Simulation summary

Formula; Symmetry; Case; Theory; Remark; Result; experiment
Au3Co3Fe2; #115; on the lattice of Fe2Co3Cu3; GGA-PBEsol; -; largest spin moment on one atom 2.668 μB; -
FeOPdSe; #6; -; GGA-PBEsol; -; calculated band gap 0.0 eV; -
O5Sn2Zn; #63; -; MACE-MPA-0 (machine-learned potential); -; volume 14 Å³/atom; -
Si4TiW2Zr; #25; on the lattice of TiW2NbSi4; GGA-PBE; -; density of states within about 0.2 eV of the Fermi level 0.454 states/eV per atom; -
AlGa3O6; #146; -; r²SCAN; -; hole mass (harmonic mean over directions) 1.492 m_e; -
GaInS3; #148; -; BLYP; -; formation energy -0.5 eV/atom; -
B7GaN6P2; #8; -; PBE+D3(BJ); -; formation energy -0.4 eV/atom; -
Ge2Si3Sn; #156; +1% biaxial strain in the (0001) plane; WC; doubtful: the gap is so narrow that the bands may be crossed or inverted; calculated smallest direct gap 0.080 eV; -
AgCu3O12V4; #71; -; PBE+U; -; "lattice constant a 7.332 Å; lattice constant b 7.410 Å; lattice constant c 7.416 Å"; -
TaW; #67; -; r²SCAN; -; volume 17 Å³/atom; -
C3GeSi6; #8; +2% biaxial strain in the (001) plane, other dimensions held; GGA-PBEsol; -; "mean distance to the nearest neighbour 1.920 Å; shortest distance from C to its first shell of neighbours 1.595 Å; longest distance from C to its first shell of neighbours 2.060 Å"; -
AlAsIn2Sb2; #44; -3% biaxial strain in the (001) plane; GGA-PBE; -; lowest optical phonon at the zone centre (negative if imaginary) 34.59 cm⁻¹; -
L10 AuCu; -; +1% biaxial strain in the (001) plane; rev-vdW-DF2; doubtful; "mean Fermi velocity 9.249 10⁵ m/s; energy relative to the unstrained cell 1.575 meV/atom"; -
GaInN2; #156; -; PET-MAD-S 1.6 (machine-learned potential); -; volume 13 Å³/atom; -
orthorhombic indium(II) sulfide; -; +3% shear strain between [100] and [001]; GGA-PBEsol; -; lowest optical phonon at the zone centre (negative if imaginary) 38.37 cm⁻¹; -
HfO8SiTiZr; #3; -1% biaxial strain in the (100) plane; r²SCAN; -; "longest distance from O to its first shell of neighbours 2.359 Å; strain normal to the (100) plane 1.145 %"; -
HfO10Zr4; #71; at 3 GPa; optB88-vdW; -; calculated band gap 3.4 eV; -
HfZrN2; P4/mmm; -1% uniaxial strain along [100]; LAK; -; calculated band gap 0.0 eV; -
MgO2Zn; #6; -1% biaxial strain in the (001) plane; GGA-PBE; -; "lattice constant a 5.207 Å; lattice constant b 3.010 Å; lattice constant c 7.469 Å; density 5.179 g/cm³; mean distance to the nearest neighbour 2.119 Å; shortest distance from O to its first shell of neighbours 2.098 Å"; -
BiSeBr (bismuth selenide bromide); #62; -; MS2; doubtful: it includes the strain energy of another functional's geometry; formation energy -0.6 eV/atom; -
GeSi3Ti4; #10; +2.4% biaxial strain in the (001) plane; PET-OMat-S (machine-learned potential); -; "energy relative to the unstrained cell 7.653 meV/atom; mean in-plane stress, positive in tension 3.244 GPa"; -
GeSi10Sn5; #3; -1% biaxial strain in the (100) plane; r²SCAN; -; calculated smallest direct gap 0.208 eV; -
Cu2Ga2S3Se; #5; -; LDA; -; calculated band gap 0.5 eV; CuGaS1.5Se0.5 (alloy, I-42d): optical gap 2.14 eV (temperature not clearly stated, probably 77 K, absorption)
Gd2OsRe3; #194; -; PBE+U; -; largest spin moment on one atom 6.910 μB; -
Se4V3; #12; -1% biaxial strain in the (001) plane; PET-OMat-S (machine-learned potential); -; "energy relative to the unstrained cell 1.681 meV/atom; mean in-plane stress, positive in tension -1.517 GPa"; -
Zn5SeTe4; R3m; -; PET-OMAD-S (machine-learned potential); -; volume 27 Å³/atom; -
K2PtSeS; Pmmm; -; LDA; -; lowest optical phonon at the zone centre (negative if imaginary) 37.55 cm⁻¹; -
PdSi (palladium monosilicide); #221; -; r²SCAN; -; "longitudinal speed of sound in a polycrystal 5.007 km/s; transverse speed of sound in a polycrystal 1.779 km/s; elastic Debye temperature 249.7 K"; -
CdNSbTi; #156; -; GGA-PBE; -; calculated smallest direct gap 0.800 eV; -
Re2S3Se; #156; -; MS2; -; density of states within about 0.2 eV of the Fermi level 0.757 states/eV per atom; -
B2Ga2InP5; #119; +1% biaxial strain in the (001) plane; PET-OMAD-S (machine-learned potential); -; "energy relative to the unstrained cell 1.823 meV/atom; mean in-plane stress, positive in tension 1.677 GPa"; -
h-BN; P63/mmc; +2% biaxial strain in the (0001) plane; GW (G₀W₀@LDA); -; calculated smallest direct gap 4.768 eV; BN (hexagonal (layered), P63/mmc): smallest direct gap 6.42 eV (film, 300 K, photocurrent excitation spectroscopy)